Calculated properties

ZrWSn2S8 [C2/m], +3.38% shear strain between [010] and [001]; MACE-MPA-0 (machine-learned potential); E(ε) − E(0) 1.120 meV per atom; τ_shear 0.461 GPa
Ti3CoPd2Ge3 [No. 38]; DFT (PBE); cell length a 3.732 Å; unit-cell parameter b 11.46 Å; unit-cell parameter c 6.386 Å; ρ_calc 7.699 g cm⁻³; mean distance to the closest neighbouring atom 2.496 Å; shortest Pd nearest-neighbour distance 2.500 Å
Sc2O3 [R-3c], at 2 GPa; DFT (PBE); average electron effective mass 1.65 m0
rock-salt ZrC [Fm-3m]; DFT-LDA; atomic volume 12.5 Å3/atom [expt.: volume 12.98 Å³/atom (298 K, diffraction)]
ordered GaSe0.5S0.5 [No. 186], +2% axial strain in the [1-100] direction; PBEsol+D3; theoretical E_gap 0.96 eV
WZ InP; PET-OMAD-S+D3(BJ) (machine-learned potential); bulk modulus 70 GPa [expt.: InP (F-43m): bulk modulus 72.9 GPa]
CaAgGe [P-62m]; r2SCAN meta-GGA; cell length a 7.078 Å; unit-cell parameter c 4.446 Å; ρ_calc 5.695 g cm⁻³; mean distance to the closest neighbouring atom 2.850 Å; shortest Ag nearest-neighbour distance 2.749 Å; longest Ag–X distance (X = first-shell neighbor) 3.448 Å
ZrTaCSi [No. 160]; r2SCAN meta-GGA; D(E) averaged from about 0.2 eV below to about 0.2 eV above EF 0.645 states/eV per atom; mean Fermi velocity ⟨vF⟩ 4.026 10⁵ m/s
ScPb2NbO6 [No. 25], +0.8% axial strain in the [010] direction; TPSS; atomic volume 14.0 Å3/atom
CoIr2RuSi4 [No. 6], at 6 GPa; DFT-LDA; D(E) averaged from about 0.2 eV below to about 0.2 eV above EF 0.380 states/eV per atom; maximum local spin moment 0.001 Bohr magnetons
Hf2WVO8 [No. 65], (100) in-plane biaxial strain of +2%; CHGNet 0.3.0 (machine-learned potential); E(ε) − E(0) 10.55 meV per atom; avg. in-plane stress (+ = tension) 6.990 GPa
ordered AlP0.5As0.5 [No. 160]; DFT (PBE); vt (polycrystal) 3.800 km/s; Debye temperature (elastic) 447.6 K
Ta2NbWMo2 [No. 35]; DFT (PBEsol); atomic volume 16.4 Å3/atom
VSnS4 [No. 156], (0001) in-plane biaxial strain of -1.5%; PBE+D3(BJ); ε⊥ (normal to the (0001) plane) 0.916 %
AuSbAsBr [R3m]; PET-OMAD-S+D3(BJ) (machine-learned potential); E_f 0.07 eV atom⁻¹
WP [No. 109]; r2SCAN meta-GGA; D(E) averaged from about 0.2 eV below to about 0.2 eV above EF 0.504 states/eV per atom; mean Fermi velocity ⟨vF⟩ 4.963 10⁵ m/s
A-type Lu2O3 [No. 164]; DFT (PBEsol) (remark: doubtful); mean distance to the closest neighbouring atom 2.210 Å; unit-cell parameter c 5.712 Å; average distance from the Lu site to its 7 nearest neighbors 2.310 Å
TiNb3CN3 [No. 123], (001) in-plane biaxial strain of +1%; DFT (PBEsol); avg. in-plane stress (+ = tension) 6.122 GPa
KCoO2 [No. 67], (001) in-plane biaxial strain of +3%; PET-OMat-S+D3(BJ) (machine-learned potential); atomic volume 15.0 Å3/atom [expt.: unstrained KCoO2 (P4/nmm): volume 14.36 Å³/atom (diffraction)]
Y2Ni2SiTe [No. 160], in the unit cell of Y2Pt2SiTe; DFT (PBEsol); mean distance to the closest neighbouring atom 2.655 Å; average distance from the Ni site to its 8 nearest neighbors 2.786 Å
BaGe [No. 63], -1% axial strain in the [001] direction; DFT (PBEsol); N(EF) 0.379 states/eV per atom; E(ε) − E(0) 0.657 meV per atom; applied uniaxial stress (σ > 0 for tension) -0.557 GPa
PbCdSnTe4 [No. 160]; DFT (PBEsol); cell length a 4.365 Å; unit-cell parameter c 38.52 Å; ρ_calc 7.436 g cm⁻³; mean distance to the closest neighbouring atom 3.026 Å
monoclinic NaNiO2, -3.6% equibiaxial strain in (001), other strain components zero; r2SCAN meta-GGA; maximum local spin moment 0.815 Bohr magnetons; E(ε) − E(0) 32.31 meV per atom; avg. in-plane stress (+ = tension) -15.80 GPa [expt.: unstrained NaNiO2 (monoclinic Jahn-Teller distorted layered structure, C2/m): ordered moment 1 μB (powder, for Ni, neutron diffraction)]
B2 RhAl [Pm-3m]; DFT (PBE); atomic volume 13.6 Å3/atom